Computed values

compound & symmetry & case & theory & remark & V/N [A^3/atom] & expt. \\
\hline
Pd$_3$PbS$_4$ & Pmmm & - & LDA & - & 20.4 & - \\
ScLa & P4/mmm & - & LDA & - & 27.3 & - \\
ideal beta-cristobalite GeO$_2$ & - & +1% biaxial strain in the (110) plane & rigid-ion Morse (force field) & - & 21.0 & unstrained GeO2 (P42/mnm): volume 9.20 Å³/atom (diffraction) \\
Ti$_2$Si & Fd-3m & - & LDA & - & 16.3 & - \\
RuVHfN$_3$ & P3m1 & at 4.5 GPa & PBE & doubtful: the cell's symmetry or starting geometry may have kept it from a lower structure & 10.0 & - \\
fcc Ni & - & - & PBEsol & - & 10.4 & volume 10.94 Å³/atom (diffraction) \\
Ni2CuIn & Amm2 & - & PET-OMat-S (machine-learned potential) & - & 13.3 & - \\
CdI2-type HfS$_2$ & - & - & LDA & - & 20.5 & - \\
AgW$_3$ & Cmmm & - & EAM (force field) & - & 16.6 & - \\
Al$_2$InAs$_3$ & P3m1 & -3% biaxial strain in the (0001) plane & MACE-MPA-0 (machine-learned potential) & - & 24.2 & - \\
white tin (Sn) & - & at 3 GPa & PET-OMat-S (machine-learned potential) & - & 26.8 & Sn (I41/amd) at ambient pressure: volume 27.05 Å³/atom (diffraction) \\
GeSi$_3$ & P3m1 & at 2 GPa & GFN1-xTB (tight binding) & - & 22.1 & - \\
wurtzite BN & - & +1% uniaxial strain along [1-100] & PBE & - & 6.0 & unstrained BN (F-43m): volume 5.91 Å³/atom (diffraction) \\
AlCu & Pm-3m & - & PBEsol & - & 13.0 & AlCu (C2/m): volume 14.03 Å³/atom (diffraction) \\
Ni$_2$PdIrGe$_4$ & Pm & - & LDA & - & 14.1 & - \\
antimonselite (Sb$_2$Se$_3$) & - & -1.5% biaxial strain in the (100) plane & rev-vdW-DF2 & - & 27.0 & unstrained Sb2Se3 (Pnma): volume 27.09 Å³/atom (diffraction) \\